{"formula": "CdInAlSe4", "sg": "I-4", "xc": "CAM-B3LYP", "calculated energy band gap [eV]": 4.83}
{"formula": "SrSnZnSb2", "sg": "Cmc21, #36", "xc": "r²SCAN", "calculated energy band gap [eV]": 0.00}
{"formula": "C38H22", "sg": "P21/c, #14", "case": "external pressure of 1 GPa", "xc": "DD-r²SCANH", "calculated energy band gap [eV]": 2.22}
{"formula": "Sr2CuF6", "sg": "Cmce, #64", "case": "+1% axial strain in the [100] direction", "xc": "B1WC", "calculated energy band gap [eV]": 4.40}
{"formula": "Mn3PtPd2", "sg": "P4/mmm, #123", "xc": "OFR2", "remark": "not the ground state", "calculated energy band gap [eV]": 0.00}
{"formula": "HfCl4", "sg": "P2/c, #13", "case": "-1% isotropic strain within the (001) plane", "xc": "LDA", "calculated energy band gap [eV]": 3.64}
{"formula": "Ca2Ta2O7", "sg": "Fd-3m", "case": "+1% biaxial strain in the (001) plane", "xc": "HSE06", "calculated energy band gap [eV]": 3.73}
{"formula": "HfTi2Zn2Al2", "sg": "C2/m, #12", "case": "ε_biax = +2.25% in the (001) plane, all other strains zero", "xc": "PBEsol", "calculated energy band gap [eV]": 0.00}
{"formula": "ErPdAs2", "sg": "P4/nmm", "case": "on the lattice of UPdAs2", "xc": "HISS", "calculated energy band gap [eV]": 0.00}
{"formula": "ScTiMn2Cu8Ga4", "sg": "I4/mmm, #139", "xc": "PBEsol+DMFT", "calculated energy band gap [eV]": 0.00}
{"formula": "HfTe2", "sg": "P63mc", "xc": "MS-PBEl", "calculated energy band gap [eV]": 0.00}
{"formula": "AuCl3", "sg": "P21/c, #14", "case": "external pressure of 2 GPa", "xc": "LDA", "calculated energy band gap [eV]": 1.03}
{"formula": "ordered GaTe0.5Se0.5", "sg": "P63mc, #186", "xc": "r²SCAN+D3(BJ)", "calculated energy band gap [eV]": 0.90, "lab value": "GaTe0.5Se0.5 (alloy, monoclinic, C2/m): band gap 1.8 eV (nanostructure, photoluminescence)"}
{"formula": "PtLi8", "sg": "I4/mmm, #139", "case": "-2.4% isotropic strain within the (001) plane", "xc": "SCAN+rVV10", "calculated energy band gap [eV]": 0.00}
{"formula": "Mo3WTi2C6", "sg": "P-3m1, #164", "xc": "sX-LDA", "calculated energy band gap [eV]": 0.00}
{"formula": "WRu4", "sg": "I4/m, #87", "xc": "HSE12s", "calculated energy band gap [eV]": 0.00}
{"formula": "BaLuCuFeO5", "sg": "P4mm, #99", "case": "+1.5% axial strain in the [110] direction", "xc": "MS-PBEl", "remark": "not the ground state", "calculated energy band gap [eV]": 0.00}
{"formula": "C2ZnN2Se2", "sg": "C2/m", "case": "at 0.5 GPa", "xc": "HSE06+D3", "calculated energy band gap [eV]": 2.25}
{"formula": "LiCuIn2Se2S2", "sg": "C2, #5", "xc": "HSE06", "calculated energy band gap [eV]": 1.83}
{"formula": "MnCo4In3", "sg": "R-3m, #166", "case": "+1% isotropic strain within the (0001) plane", "xc": "HSE06", "calculated energy band gap [eV]": 0.00}
{"formula": "Cd2CuHgTe4", "sg": "Pmm2", "xc": "HSE06", "calculated energy band gap [eV]": 0.00}
{"formula": "Ta2WB6", "sg": "R-3m", "case": "+2% uniaxial strain along [11-20], other dimensions held", "xc": "vdW-DF-C09", "calculated energy band gap [eV]": 0.00}
{"formula": "C17H15NO4", "sg": "P1, #1", "case": "-1% isotropic strain within the (001) plane", "xc": "HSE06+D3(BJ)", "calculated energy band gap [eV]": 3.37}
{"formula": "Ag2Sb2SeS5", "sg": "Cm, #8", "case": "external pressure of 3 GPa", "xc": "LDA", "calculated energy band gap [eV]": 0.00}